{"compound": "Heusler Co₂TiSn", "method": "r²SCANh", "V/N [Å^3/atom]": 14, "measured": "volume = 13.96 Å³/atom (diffraction)"}
{"compound": "triclinic V₄O₇", "space_group": "P1̄, #2", "method": "DFT-PBE", "V/N [Å^3/atom]": 10, "measured": "volume = 10.04 Å³/atom (diffraction)"}
{"compound": "trigonal Ba₅Ta₄O₁₅", "space_group": "P3̄m1, #164", "method": "optB88-vdW", "V/N [Å^3/atom]": 14, "measured": "volume = 14.23 Å³/atom (diffraction)"}
{"compound": "cotunnite-type PbBr2", "space_group": "Pnma", "method": "MS2", "V/N [Å^3/atom]": 31, "measured": "volume = 30.34 Å³/atom (diffraction)"}